First-principles data

When monoclinic Bi1 O4 V1 (P21/c, monoclinic) is calculated with DFT (r2SCAN), the cell volume per atom is 15.4 A^3/atom. In experiments on Bi1 O4 V1 (Pbcn), the volume is 13.46 Å³/atom (diffraction).
We ran DFT (PBEsol) on tetragonal Mn1 N1 Nb1 (P4/nmm, tetragonal) and found that its cell volume per atom is 10.8 A^3/atom.
We ran DFT (r2SCAN) on trigonal C3 Ta2 W1 (P-3m1, trigonal) and found that its cell volume per atom is 10.8 A^3/atom.
When ZrTi5C3 (C2/m) is calculated with DFT (r2SCAN), the cell volume per atom is 13.8 A^3/atom.
We ran DFT (r2SCAN) on In2NbO3 (P-3) and found that its cell volume per atom is 17.5 A^3/atom.
We ran DFT (r2SCAN) on tetragonal Al1 Cr1 Ga2 Ru4 (I41/amd, tetragonal) and found that its cell volume per atom is 13.4 A^3/atom.
We ran DFT (r2SCAN) on Cd6TcO8 (Fm-3m) and found that its cell volume per atom is 13.6 A^3/atom.
When monoclinic Au1 Ga1 Se3 Sr1 (C2/m, monoclinic) is calculated with DFT (r2SCAN), the cell volume per atom is 26.4 A^3/atom.